When ScAl6GaN8 (space group P3m1) is calculated with HSE, the calculated minimum direct energy gap is 4.327 eV and the median of the energy distribution of optical transitions is 9.741 eV.
When Al7PAs6 (space group R3m) is calculated with HSE03, the calculated minimum direct energy gap is 2.651 eV.
We ran HSE06@PBE on Li2CN2 (space group I4/mmm) (+1% biaxial strain in the (001) plane) and found that its calculated minimum direct energy gap is 4.801 eV.
We ran TASK on an isolated sheet of HfZrTi2Se8 (-0.5% uniaxial strain in its plane, at right angles to a shortest lattice vector) and found that its calculated minimum direct energy gap is 0.439 eV.
We ran HSE on Bi2O2Te (space group I4/mmm) (+1% uniaxial strain along [110]) and found that its calculated minimum direct energy gap is 1.621 eV.
We ran Hartree-Fock on CO2 (space group R-3c) (at 1 GPa) and found that its calculated minimum direct energy gap is 16.99 eV.
We ran MN15 on Ba2Cu2STeF2 (space group P4mm) and found that its calculated minimum direct energy gap is 3.957 eV.
We ran HSE on Pb3Sn2ZnS6 (space group C2/m) and found that its calculated minimum direct energy gap is 0.741 eV and its hole eff. mass (directional harmonic avg.) is 0.180 mₑ.
When SOCl2 (space group P21/c) (at 2 GPa) is calculated with HSE06+D3, the calculated minimum direct energy gap is 5.030 eV.
When Cu2I4BrCl (space group Pm) is calculated with HSE, the calculated minimum direct energy gap is 2.031 eV.
When CdB2O4 (space group I4/m) is calculated with evGW@r²SCAN, the calculated minimum direct energy gap is 6.698 eV.
We ran HSE on Cs2InSb (space group P21/m) (+1% uniaxial strain along [010], other dimensions held) and found that its calculated minimum direct energy gap is 0.796 eV, its hole eff. mass (directional harmonic avg.) is 1.312 mₑ, its elastic strain energy is 0.464 meV atom⁻¹ and its uniaxial normal stress (compression negative) is 0.293 GPa.
We ran HSEsol on MgCu2TiSe4 (space group I-4) (on the lattice of MgCu2TiS4) and found that its calculated minimum direct energy gap is 2.261 eV.
We ran HSE on Ba3Y4O9 (space group R3) (-2.4% biaxial strain in the (0001) plane) and found that its calculated minimum direct energy gap is 5.023 eV. Measurements on unstrained Ba3Y4O9 (R3) find a band gap of 5.59 eV (powder, diffuse reflectance).
When TiNBr (space group R-3m) (-0.75% biaxial strain in the (0001) plane) is calculated with evGW0@r²SCAN, the calculated minimum direct energy gap is 2.507 eV.
We ran r²SCAN+D3(BJ) on C20H14P2O2 (space group P-1) (remark: doubtful: the cell isn't fully relaxed) and found that its calculated minimum direct energy gap is 1.591 eV.
When PbBPO5 (space group P3121) is calculated with vdW-DF2, the calculated minimum direct energy gap is 4.596 eV.
When AlGeTaO6 (space group P42nm) (+3% uniaxial strain along [001]) is calculated with BEEF-vdW, the calculated minimum direct energy gap is 2.030 eV.
When β-acetonitrile (C2H3N) (+4.5% uniaxial strain along [010]) is calculated with HSE06+D3, the calculated minimum direct energy gap is 8.374 eV, the elastic strain energy is 0.385 meV atom⁻¹ and the uniaxial normal stress (compression negative) is 0.559 GPa.
We ran DD-PBE0 on AgAuAl2O4 (space group C2) and found that its calculated minimum direct energy gap is 3.933 eV.
When Cu4Ca2SiGeS8 (space group Amm2) is calculated with HSE12s, the calculated minimum direct energy gap is 2.852 eV.
When Al6PAs2Sb3 (space group Cm) is calculated with HSE, the calculated minimum direct energy gap is 1.375 eV.
We ran HSE06@PBE on Hf3ZrO8 (space group I-42m) (+2% biaxial strain in the (001) plane) and found that its calculated minimum direct energy gap is 6.132 eV.
When Mg2Pb3S3Se2 (space group Imm2) is calculated with WC, the calculated minimum direct energy gap is 0.775 eV.